At the SevenNet-l3i5 (machine-learned potential) level, Ti(Ta) in TaVC2 (space group R-3m) (1 in every 7 substituted) shows a substitution energy E_sub of -0.9 eV.
At the GGA-PBE level, the (100) surface of Mn2FeSn (space group Ama2) (8.6 Å film) (remark: doubtful) shows a near-Fermi-level density of states (DOS, window half-width ≈ 0.2 eV) of 1.038 states/eV per atom.
According to HSE06@PBE, the (11-20) CaHCl surface (space group P6_3/mmc) (5.8 Å thick film) has a theoretical bandgap energy of 4.2 eV.
According to MACE-MPA-0 (machine-learned potential), Ta4Nb2C2N (space group P1) has a G_Hill of 101.1 GPa, a Hill Young's modulus EH of 269.9 GPa, a largest normal-mode wavenumber at the simulation cell's Brillouin-zone center of 607.7 cm^-1, a mixing energy relative to Ta4Nb2N3 and Ta4Nb2C3 in the Cm structure of 13.64 meV atom⁻¹, a ν_VRH of 0.334 and a longitudinal acoustic velocity (polycrystalline average) of 5.683 km s⁻¹.
At the TPSS level, MoW3S12 (space group P4) (remark: doubtful: it includes the strain energy of another functional's geometry) shows a formation energy of -0.2 eV/atom.
According to PBE+D3(BJ), 4H-SnS2 (space group P6_3mc) has a volume of 22 Å³ per atom.
At the DFT-LDA level, PtZnSi2 (space group P-3m1) shows a cell parameter a of 3.853 angstrom, a c of 4.972 angstrom, a density ρ of 8.225 g cm⁻³, a mean nearest-neighbor separation of 2.463 angstrom and a mean separation ⟨d⟩ between zinc and its 8 closest neighbors of 2.612 angstrom.
At the MACE-MPA-0+D3(BJ) (machine-learned potential) level, neutral V(O) (site 4 of 4) in SnHf3O8 (space group P3m1) (36 atoms per supercell, pure elements as reference) shows an energy of formation of 4.2 eV.
According to GGA-PBE, RhPtO4 (space group Pmmm) (remark: doubtful) has a formation energy of -0.6 eV/atom.
According to GGA-PBE, a slab cut parallel to the (11-20) plane of CsRbI2 (t_film ≈ 11 Å, surface ∥ parent {110}_cubic, outermost Rb → K) has an ionization potential of 5.3 eV.
At the GGA-PBE level, the (101) CoNiSi4 surface (space group P4/mmm) (9.2 Å thick film) shows a near-Fermi-level density of states (DOS, window half-width ≈ 0.2 eV) of 0.218 states/eV per atom.
At the GGA-PBE level, NaYZnN2 (space group I4mm) shows a volume of 16 Å³ per atom.
According to PBE0, neutral V(Si) (3-fold site) in SiC (space group C2/m) (supercell size: 48 atoms) (remark: doubtful) has a theoretical width of the largest electronic gap close to EF of 0.817 eV and a theoretical occupied-unoccupied gap of 0.817 eV. In the lab, undoped SiC (6H, P63mc) shows a band gap of 3.0 eV (300 K).
According to GGA-PBE, As(S) (site 2 of 2) in Pb4S3Se (space group R-3m) (1 in every 12 substituted) has a theoretical width of the largest electronic gap close to EF of 0.237 eV and a theoretical occupied-unoccupied gap of 0.000 eV.
According to GGA-PBE, a freestanding sheet of C has a theoretical occupied-unoccupied gap of 0.000 eV and a theoretical width of the largest electronic gap close to EF of 0.476 eV.
According to GGA-PBE, the (11-20) AuCu3 surface (space group R-3m) (8.1 Å thick film) has a work function of 4.3 eV.
According to MEAM (force field), the (111) NiTi2 surface (space group Fm-3m) (10.1 Å thick film) has a surface energy per unit area of 2.5 J m-2.
At the GGA-PBEsol level, the (10-10) ZnTe surface (space group P6_3mc) (5.0 Å thick film) shows a surface energy per unit area of 0.6 J m-2. When ZnTe (F-43m) is measured, the surface energy is 0.56 J/m² ((110) face, fracture energy, fracture experiments).
At the GGA-PBE level, the (100) HfSnO4 surface (space group Cmmm) (10.3 Å thick film) shows an ionization potential of 7.2 eV.
At the r²SCAN level, the (110) Ra surface (space group Im-3m) (10.7 Å thick film) shows a mean nearest-neighbor separation of 4.499 angstrom, a vertical distance between the film's topmost and bottommost nuclei of 7.298 angstrom and a shortest interatomic distance of 4.499 angstrom.
At the rSCAN level, Fe2AlO4 spinel (space group Fd-3m) shows a total magnetic moment per atom of 1.3 μB/atom.
At the DFT-LDA level, the (010) ScAl3N4 surface (space group Cm) (4.8 Å thick film) shows an ionization potential of 5.0 eV.
According to DFT-LDA, the (010) TiVSi4 surface (space group Amm2) (6.9 Å thick film) has a mean nearest-neighbor separation of 2.419 angstrom, a vertical distance between the film's topmost and bottommost nuclei of 5.514 angstrom and a shortest interatomic distance of 2.357 angstrom.
At the GGA-PBE level, PbCdSSe (space group R3m) shows a theoretical bandgap energy of 0.7 eV.
According to PBEsol+SOC, a slab cut parallel to the (010) plane of Zr3RuW2Si3 (thickness ≈ 12 Å, indexed as {10-10} in the underlying hexagonal cell, Pt substituted for the outermost Si) has a work function of 4.2 eV.
At the PET-OMAD-S+D3(BJ) (machine-learned potential) level, InSbSeTe2 (space group R3m) shows a volume of 27 Å³ per atom.
At the GGA-PBE level, GaAl2P2As (space group Cm) (remark: doubtful: it includes the strain energy of another functional's geometry) shows a formation energy of -0.5 eV/atom.
According to GGA-PBE, the (11-20) surface of WMoB4 (space group R3m) (4.5 Å film) has a work function of 5.1 eV.
At the GGA-PBEsol level, Sc3GaAlN5 (space group I4mm) (remark: doubtful: the gap is so narrow that the bands may be inverted) shows a me* of 0.21 m0.
According to GGA-PBE, In2PSb (space group P3m1) has a volume of 31 Å³ per atom.
According to GGA-PBE, HgInAlO4 (space group R3m) has a G_Hill of 22.07 GPa, a Hill Young's modulus EH of 63.05 GPa, an elastic stiffness coefficient c11 of 193.2 GPa, an elastic stiffness coefficient c12 of 108.4 GPa and an elastic stiffness coefficient c13 of 117.0 GPa.
At the GGA-PBE level, 2H-Au shows a cell parameter a of 2.910 angstrom and a c of 4.903 angstrom. In experiments on Au (P63/mmc), a = 2.9, c = 4.88 Å (diffraction).